Simulation summary

r2SCAN+D3(BJ) run on Sn3Ti2S6Se4 [P3m1], Bi_{Se} defect (site 1 of 4), 1 in 12 (remark: doubtful: a label or description may not fit the structure that was computed) finished: average distance from the dopant site to its 3 nearest neighbors = 2.846 Å
SOGGA run on Ta8Ti [I4/mmm], (110) facet, 13.9 Å film finished: calculated E_g = 0.00 eV
SCAN run on Cu2CdO3 [P2/m] finished: electronic DOS in a window of about ±0.4 eV centered on the Fermi energy = 0.299 states/eV per atom
HISS run on RhLiRb2H6 [P-3m1], (11-20) facet, 8.9 Å film finished: EA = 1.80 eV
DFT-HSE06 run on IrFe5 [P4/mmm] (remark: doubtful: it includes the strain energy of another functional's geometry) finished: formation enthalpy = -0.17 eV per atom
DFT-PBEsol run on TaZrHfS6, As_{S} defect (next to 1 Hf and 2 Zr) in a sheet, 1 in 18 (remark: doubtful) finished: WF = 5.34 eV
LAK run on B3 lithium chloride (remark: doubtful: it includes the strain energy of another functional's geometry) finished: formation enthalpy = -2.13 eV per atom [measured: LiCl (Fm-3m): formation enthalpy = -97.7 kcal/mol (single crystal, 298 K)]
AM05 run on Sc6Sn2S [P-3m1] finished: calculated E_g = 0.00 eV
r2SCAN-L run on ScTaRuFe [F-43m], (110) surface, 4.4 Å film finished: WF = 3.97 eV
DFT-PBEsol run on Zn4CdS2Te3 [Cm], (010) facet, 4.2 Å film finished: ionization energy = 5.61 eV
optB88-vdW run on okayamalite (Ca2B2SiO7), (100) facet, 10.6 Å film finished: EA = 1.70 eV
MS-B86bl run on HgLiRbF6 [P312], neutral Hg_{i} defect, 27-atom cell, from the pure elements (remark: doubtful: it includes the strain energy of another functional's geometry) finished: ΔE_f = -3.70 eV
DFT-HSE06 run on alpha-magnesium sesquicarbide, (100) facet, 7.9 Å film finished: calculated E_g = 1.40 eV
DFT-PBEsol run on KNaTl2Cl8 [I-4] finished: K_0 = 15 GPa
MACE-MPA-0 (machine-learned potential) run on Ge2Te3S [C2] (remark: doubtful: it relaxed to a cell whose proportions differ from the given one's by over 8%) finished: volume = 33.1 Å3/atom
mTASK run on BiY2SbO8 [Cmmm], (010) facet, 3.6 Å film finished: EA = 4.29 eV
BEEF-vdW run on Au4Y3Si4 [Immm], neutral Si_{Au} defect (4-fold site), 33-atom cell finished: electronic DOS in a window of about ±0.4 eV centered on the Fermi energy = 0.353 states/eV per atom
DFT-HSE06 run on tantalum monoboride [Fm-3m] finished: volume = 12.0 Å3/atom [measured: TaB (Cmcm): volume = 11.21 Å³/atom (diffraction)]
PET-OMat-S (machine-learned potential) run on WP2 [C2/m], (010) surface, 7.9 Å film finished: γ_surf = 1.67 J/m2
SOGGA run on PtPdSi [P4/nmm] finished: electronic DOS in a window of about ±0.4 eV centered on the Fermi energy = 0.227 states/eV per atom
PET-OMAD-S (machine-learned potential) run on Ti2SiMoC4 [P3m1], neutral Ti_{Mo} defect (site 2 of 2), 48-atom cell, from the pure elements finished: ΔE_f = -1.34 eV
DFT-r2SCAN run on BiSrBaAt [R3m], Na_{Sr} defect, 1 in 7 finished: length of lattice vector a = 5.034 Å, cell length c = 24.95 Å, average distance from the dopant site to its 6 nearest neighbors = 3.595 Å, relative variation of the volume per atom = -0.449 %
DFT-r2SCAN run on Al2Ga3In2Sb7 [Imm2], neutral V_{Sb} defect (site 3 of 7), 28-atom cell, from the pure elements finished: ΔE_f = 2.50 eV
DFT-r2SCAN run on AgAu2SrGe [Imm2], (010) facet, 9.0 Å film finished: mean nearest-neighbour (NN) spacing = 2.703 Å, z_max − z_min of the slab's atomic positions = 7.842 Å, shortest interatomic distance = 2.489 Å
DFT (LDA) run on ZnCa4Sr3 [P4/mmm], neutral Ca_{Sr} defect (site 1 of 2), 32-atom cell, from the pure elements (remark: doubtful: it includes the strain energy of another functional's geometry) finished: ΔE_f = 0.15 eV
DD-r2SCANH run on ilmenite-type VCuO3 [R-3] finished: calculated width of the largest electronic gap close to E_F = 1.016 eV, calculated energy separation between the highest filled and lowest empty states = 1.016 eV
DFT-r2SCAN run on HfBa2Te4 [P21/m], Sc_{Hf} defect, 1 in 4 finished: calculated width of the largest electronic gap close to E_F = 1.433 eV, calculated energy separation between the highest filled and lowest empty states = 0.000 eV
DFT-PBEsol run on Y6ZnGeN8 [P-42m], neutral N vacancy (next to 1 Ge), 32-atom cell (remark: doubtful) finished: net μ_spin per cell = 0.333 μB, maximum local spin moment = 0.024 μB
DFT-r2SCAN run on SrBiAs [C2/c], K substituting for Sr, 1 in 10 (remark: doubtful) finished: electronic DOS in a window of about ±0.4 eV centered on the Fermi energy = 0.322 states/eV per atom
DFT-r2SCAN run on orthorhombic lanthanum cuprate, Mn_{Cu} defect, 1 in 4 finished: spin polarization near E_F = 71.08 %, net μ_spin per cell = 4 μB, maximum local spin moment = 3.567 μB
SevenNet-l3i5 (machine-learned potential) run on AlZn2AgSe4 [I-42m], (100) facet, 8.6 Å film finished: γ_surf = 0.54 J/m2
PET-OMat-S (machine-learned potential) run on double perovskite Sr2AlTaO6 [Fm-3m], In substituting for Al, 1 in 4 finished: substitutional energy = 4.73 eV